| crystal | symmetry | case | functional | result | experiment |
|---|---|---|---|---|---|
| C7H4F2Se | P21/m, monoclinic | - | HISS+SOC | theoretical min. direct gap 2.270 eV | - |
| PbZnTe2 | R3m, rhombohedral | (0001) in-plane biaxial strain of -2% | optB88-vdW | theoretical min. direct gap 1.020 eV | - |
| AgGaS2 (silver gallium disulfide) | P3m1, trigonal | - | HSE06 | theoretical min. direct gap 2.123 eV; orientationally averaged effective hole mass (harmonic average) 0.527 m_0 | AgGaS2 (I-42d): band gap = 2.73 eV |
| ordered Mg0.25Zn0.75S0.25Te0.75 | Amm2, orthorhombic | +2% [100] uniaxial strain | GW (G0W0@PBE) | theoretical min. direct gap 1.333 eV | - |
| ordered NaAl0.25Ga0.75O2 | P1, triclinic | at the lattice parameters of Cu4AlGa3O8 | GW (G0W0@HSE06) | theoretical min. direct gap 6.775 eV | - |
| Sn2Ge5Se3Te4 | Cm, monoclinic | (100) in-plane biaxial strain of +3% | evGW@r2SCAN | theoretical min. direct gap 0.276 eV | - |
| Pb2Zn3S5 | R3m | at 3 GPa | PBEsol | theoretical min. direct gap 0.875 eV | - |
| famatinite-type In0.75Ga0.25As | - | -3% [001] uniaxial strain | HSE06 | theoretical min. direct gap 0.498 eV | unstrained In0.75Ga0.25As (alloy, F-43m): band gap = 0.57 eV (12 K, band-to-band photoluminescence peak) |
| Ga4P3Sb | I-42m | - | HSE06 | theoretical min. direct gap 1.660 eV; median of the optical transition energies 4.952 eV | - |
| LiSn2Cl5 | P1, triclinic | (001) in-plane biaxial strain of +2% | HSE12 | theoretical min. direct gap 3.624 eV | - |
| MgGa2Te4 | Ama2 | - | sX-LDA | theoretical min. direct gap 0.631 eV | - |
| KLiMoO4 | I-4 | on the lattice of KLiCrO4 | HSE06 | theoretical min. direct gap 6.334 eV | - |